Calculated properties

- AlAuNb [#107]: MACE-MPA-0 (machine-learned potential) (remark: without LO-TO splitting) highest optical phonon frequency at Γ 302 cm^-1
- Nb6V [#12]: PBEsol softest optical mode frequency at q = 0 (negative if unstable) 93.22 cm^-1
- zirconium trialuminide (Al3Zr) [#123]: r2SCAN-L volume 17.5 Å³/atom [lab value: Al3Zr (I4/mmm): volume 17.26 Å³/atom (diffraction)]
- GeMg2Se4 [#121]: PBEsol+D3 (remark: doubtful: it relaxed to a cell whose proportions differ from the given one's by over 8%) electron effective mass m* 0.73 mₑ
- CsHTe3 [P21]: r2SCAN+SOC volume 40.9 Å³/atom
- bismuth oxytelluride (Bi2O2Te) [#139], under biaxial strain of -0.8% in the (001) plane: HSE06 calculated Eg^dir 1.794 eV, elastic strain energy 1.568 meV/atom, mean in-plane stress (negative in compression) -1.544 GPa
- inverse Heusler CoFe2Si: HSE06 (remark: doubtful) heat of formation -0.23 eV atom⁻¹
- VO2 [Fm-3m], on the lattice of CrO2: PET-OMat-S (machine-learned potential) softest optical mode frequency at q = 0 (negative if unstable) 363.7 cm^-1
- BrCdNSr [#166]: r2SCAN+D3(BJ) (remark: doubtful: it includes the strain energy of another functional's geometry) heat of formation -0.96 eV atom⁻¹
- CuF6Pb [#148]: LDA (remark: doubtful: it includes the strain energy of another functional's geometry) heat of formation -1.85 eV atom⁻¹
- CoO6Sr3 [#12]: r2SCAN DOS near EF (about ±0.2 eV) 0.533 states/eV per atom, spin polarization ratio near the Fermi energy -99.99 %, largest on-site spin moment 1.780 μ_B
- CsRbInGaO4 [I-4], at 9 GPa: PET-MAD-S 1.6 (machine-learned potential) volume 16.4 Å³/atom
- ordered In0.75Al0.25As0.75Sb0.25 [#25], under an applied pressure of 1.5 GPa: CHGNet 0.3.0 (machine-learned potential) (remark: doubtful: it relaxed to a cell whose proportions differ from the given one's by over 8%) volume 28.1 Å³/atom
- C4HfNbTi2 [#10]: PET-OMat-S (machine-learned potential) softest optical mode frequency at q = 0 (negative if unstable) 156.7 cm^-1
- AgAu2Sn [#123]: LDA DOS near EF (about ±0.2 eV) 0.271 states/eV per atom, average electron speed at the Fermi level 10.27 10⁵ m/s
- ordered Mg0.4Cd0.6S [#119]: r2SCAN volume 24.2 Å³/atom
- Cu5NiPt2 [#139]: r2SCAN heat of formation -0.11 eV atom⁻¹
- Hf2LiIn [P4/mmm]: HISS elastic tensor component C13 81.12 GPa, elastic tensor component C33 124.2 GPa, elastic tensor component C44 73.53 GPa, Poisson's ratio νH in the Hill approximation 0.288, longitudinal acoustic velocity (polycrystalline average) 3.897 km s⁻¹, aggregate shear-wave velocity VS 2.128 km s⁻¹
- Al2Fe3Pb [#187]: BEEF-vdW DOS near EF (about ±0.2 eV) 0.417 states/eV per atom, spin polarization ratio near the Fermi energy -20.95 %, largest on-site spin moment 1.964 μ_B
- O6TeTiZn [#149]: RPA@r2SCAN heat of formation -1.91 eV atom⁻¹
- BaCaBO3F [P-6]: MS1 electron effective mass m* 0.54 mₑ
- rubidium dibromoiodide (RbIBr2) [#194]: SCAN volume 53.9 Å³/atom
- ordered Nb0.4Ta0.6 [#12]: PBEsol softest optical mode frequency at q = 0 (negative if unstable) 75.64 cm^-1
- CN3V2W2 [#65], with the lattice vectors of Ti2V2CN3: PBEsol+DMFT calculated Eg 0.00 eV